{"formula": "Fe5MnCoNi5", "sg": "#8", "xc": "PBEsol+DMFT", "calculated energy band gap [eV]": 0.00}
{"formula": "MgCu2GeO4", "sg": "#82", "xc": "TASK", "calculated energy band gap [eV]": 0.00}
{"formula": "CoNi2Sn4", "sg": "#12", "case": "(001)-oriented surface, 10.0 Å thin film", "xc": "r2SCAN+rVV10", "calculated energy band gap [eV]": 0.00}
{"formula": "BaMg2S3", "sg": "#71", "xc": "HSE06", "calculated energy band gap [eV]": 2.92}
{"formula": "TiTa5NiPt", "sg": "#25", "xc": "AM05", "calculated energy band gap [eV]": 0.00}
{"formula": "Mg3Lu2ScN3O3", "sg": "C2/m", "xc": "HISS", "calculated energy band gap [eV]": 2.59}
{"formula": "BaCu2Se2", "sg": "Pnma", "case": "(001) surface, 21.3 Å film", "xc": "HSE06", "calculated energy band gap [eV]": 1.63, "observed": "bulk BaCu2Se2 (Pnma): band gap = 1.63 eV (diffuse reflectance)"}
{"formula": "PbSO3", "sg": "#11", "xc": "LDA", "calculated energy band gap [eV]": 3.12}
{"formula": "Mn6CoNiP8", "sg": "#8", "xc": "HSE06", "calculated energy band gap [eV]": 0.00}
{"formula": "MgVO3", "sg": "#63", "case": "(010)-oriented surface, 20.3 Å thin film", "xc": "HSE12s", "calculated energy band gap [eV]": 4.55}
{"formula": "ScZr8", "sg": "#139", "case": "(001)-oriented surface, 6.6 Å thin film", "xc": "HSE06", "calculated energy band gap [eV]": 0.00}
{"formula": "SrAuAs", "sg": "#109", "case": "(110)-oriented surface, 6.2 Å thin film", "xc": "r2SCAN", "calculated energy band gap [eV]": 0.69}
{"formula": "InAl2P2As", "sg": "Cm", "case": "(010) surface, 4.0 Å film", "xc": "r2SCAN", "calculated energy band gap [eV]": 2.42}
{"formula": "NaGaO2", "sg": "Pna21", "case": "(010) surface, 7.2 Å film", "xc": "HSE03", "calculated energy band gap [eV]": 3.79}
{"formula": "Mg2Au3Ag3", "sg": "Immm", "xc": "HSE06", "calculated energy band gap [eV]": 0.00}
{"formula": "Y3Cu2Au", "sg": "#123", "xc": "HSE06", "calculated energy band gap [eV]": 0.00}
{"formula": "CsNaTlSb", "sg": "R3m", "xc": "LAK", "calculated energy band gap [eV]": 0.67}
{"formula": "ZnIn2SnSb4", "sg": "#121", "case": "(100)-oriented surface, 12.8 Å thin film", "xc": "HSE06", "calculated energy band gap [eV]": 0.83}
{"formula": "Pd5Au4Bi", "sg": "#123", "case": "(110)-oriented surface, 9.5 Å thin film", "xc": "MS-B86bl", "calculated energy band gap [eV]": 0.00}
{"formula": "Sc2PSbO8", "sg": "#65", "xc": "HSE06", "calculated energy band gap [eV]": 2.92}
{"formula": "Sc3Ni2Ga", "sg": "#123", "case": "(110)-oriented surface, 11.2 Å thin film", "xc": "HSE06", "calculated energy band gap [eV]": 0.00}
{"formula": "Zr2Ta2MoC5", "sg": "Imm2", "xc": "vdW-DF3-opt1", "calculated energy band gap [eV]": 0.00}
{"formula": "CsAsH", "sg": "#12", "xc": "LDA", "calculated energy band gap [eV]": 0.22}
{"formula": "Ti2Co", "case": "(001)-oriented film, parent-cubic {100} orientation, thickness of about 10 Å, with replacement of the outermost titanium by niobium", "xc": "HSE12s", "calculated energy band gap [eV]": 0.00}
{"formula": "Ti3Ta2C4", "sg": "#12", "case": "(001)-oriented surface, 19.6 Å thin film", "xc": "HSE06", "calculated energy band gap [eV]": 0.00}
{"formula": "Ag2Cu7Al3", "sg": "Imm2", "case": "(010) surface, 16.6 Å film", "xc": "HSE06", "calculated energy band gap [eV]": 0.00}
{"formula": "Mg4Sc5Al", "sg": "#123", "case": "(110)-oriented surface, 7.4 Å thin film", "xc": "HISS", "calculated energy band gap [eV]": 0.00}
{"formula": "Nb5Mo4Ru", "sg": "P4/mmm", "case": "(110) surface, 9.0 Å film", "xc": "HSE06", "calculated energy band gap [eV]": 0.00}
{"formula": "Ca2Au6Sb", "sg": "#164", "case": "(10-10)-oriented surface, 5.5 Å thin film", "xc": "r2SCAN+rVV10", "calculated energy band gap [eV]": 0.00}
{"formula": "Sr2AlGeAs", "sg": "#11", "case": "(100)-oriented surface, 14.6 Å thin film", "xc": "GW (G₀W₀@r2SCAN)", "calculated energy band gap [eV]": 0.71}
{"formula": "CoGe2", "sg": "#140", "case": "(101)-oriented surface, 3.8 Å thin film", "xc": "HSEsol", "calculated energy band gap [eV]": 0.00, "observed": "bulk CoGe2 (phase not stated): band gap = 0 eV (metallic, no gap)"}
{"formula": "Hf6GaBi2", "sg": "#189", "xc": "HSE06", "calculated energy band gap [eV]": 0.00}